Simulation summary

Compound	Space group	System	observed	Functional	Remark	Result
ordered InAs0.2Sb0.8	C2/m	-	-	HISS	-	average DOS within approximately ±0.4 eV of the Fermi level 0.454 states/eV per atom
Pt5Ag3	Amm2	-	-	DFT-HSE06	doubtful: it includes the strain energy of another functional's geometry	E_form -0.04 eV/atom
ordered ZnS0.2Se0.6Te0.2	R3m	(11-20) surface plane, 8.0 Å thick layer	-	Stillinger-Weber (force field)	-	surface energy 0.88 J/m2
Cu5Pd4	I4/mmm	(110) surface plane, 22.6 Å thick layer	-	DFT-r2SCAN	-	surface energy 1.70 J/m2
SrAuBi2	-	(100) film, about 7 Å thick (on the ordered crystal's own axes)	-	BEEF-vdW	-	vacuum work function 3.62 eV
FeCsS2O8	P-3	nitrogen dopant on an oxygen site (2-fold site), x_N = 4.17%	-	DFT-HSE06	not the ground state	calculated largest gap near EF 2.607 eV; calculated gap between the highest occupied and lowest unoccupied levels 2.607 eV; total spin magnetic moment of the cell 14 μB; largest single-site spin moment (m_max) 4.297 μB
L10 CoPt	P4/mmm	-	volume = 13.34 Å³/atom (diffraction)	PET-OMat-S (machine-learned potential)	-	V/N 13.4 A^3/atom
Gd3Cu3Sb4	I-43d	Sn substituting for Sb, 1 in 16	-	DFT-HSE06	-	total spin magnetic moment of the cell 85 μB; largest single-site spin moment (m_max) 6.919 μB
Mg4Sr	I4/m	(100) surface plane, 10.8 Å thick layer	-	HISS	doubtful: the cells may differ in a second way, such as a distortion that only some of them made, so their differences needn't come from the stated change	average DOS within approximately ±0.2 eV of the Fermi level 0.511 states/eV per atom
MoTiS4	P-6m2	antimony dopant on a titanium site, 1/4 substitution	-	rev-vdW-DF2	-	a 3.277 angstrom; unit-cell parameter c 12.16 angstrom; average distance from the dopant site to its 6 nearest neighbors 2.576 angstrom; ΔV_atom/V_atom 2.634 %
Ga3Lu5O	Fmmm	neutral gallium vacancy (14-fold site), 36-atom simulation cell	-	r2SCAN+rVV10	-	average DOS within approximately ±0.4 eV of the Fermi level 0.565 states/eV per atom
zinc-blende indium arsenide	-	-	band gap = 0.36 eV (zinc blende)	r2SCAN0	-	calculated largest gap near EF 1.591 eV; calculated gap between the highest occupied and lowest unoccupied levels 1.591 eV
Co2VNb	P4/mmm	zinc dopant on a cobalt site, 1/16 substitution	-	DFT-PBEsol	-	average DOS within approximately ±0.4 eV of the Fermi level 1.177 states/eV per atom
Ta2TiGe6	C222	-	-	DFT-HSE06	-	calculated electronic band gap 0.00 eV
chalcopyrite MgSiP2	I-42d	Ir substituting for Si, 1 in 10	undoped MgSiP2 (chalcopyrite, I-42d): band gap = 2.34 eV (UV-vis-NIR transmittance)	DFT-HSE06	-	calculated largest gap near EF 0.555 eV; calculated gap between the highest occupied and lowest unoccupied levels 0.301 eV; total spin magnetic moment of the cell 1 μB; largest single-site spin moment (m_max) 0.349 μB
benitoite-type BaSi4O9	-	niobium dopant on a silicon site (6-fold site), 1/8 substitution	-	DFT-r2SCAN	-	ΔE_sub 1.14 eV
AgAlSe2	R-3m	(10-10) surface, 6.4 Å film	-	DFT-r2SCAN	-	E_vac − E_CBM 4.58 eV
CdCu2SiS3Se	Cm	tellurium dopant on a sulfur site (site 1 of 2), 1/12 substitution	-	SOGGA11	-	ΔE_sub 0.66 eV
HfCu2Tl2Se4	C2/m	(010) surface plane, 5.8 Å thick layer	-	PET-OMAD-S (machine-learned potential)	-	surface energy 0.46 J/m2
Mo2W3V3	Immm	-	-	r2SCAN-L	doubtful: it includes the strain energy of another functional's geometry	E_form -0.09 eV/atom
Ag2BeGeSe4	I-4	bismuth dopant on a selenium site, 1/16 substitution	-	DFT-HSE06	-	a 5.966 angstrom; unit-cell parameter c 10.60 angstrom; average distance from the dopant site to its 4 nearest neighbors 2.718 angstrom; ΔV_atom/V_atom 1.973 %
ordered Ga0.8Al0.2P0.8As0.2	I-4m2	(100) surface plane, 5.8 Å thick layer	-	DFT-PBEsol	-	IP 5.28 eV
InAlPSb	P21/m	-	-	DFT (LDA)	doubtful: it includes the strain energy of another functional's geometry	E_form -0.11 eV/atom
Sn2NbHfS8	P3m1	vanadium dopant on a tin site (site 2 of 2), 1/6 substitution	-	TM	-	average DOS within approximately ±0.4 eV of the Fermi level 0.235 states/eV per atom; largest single-site spin moment (m_max) 1.147 μB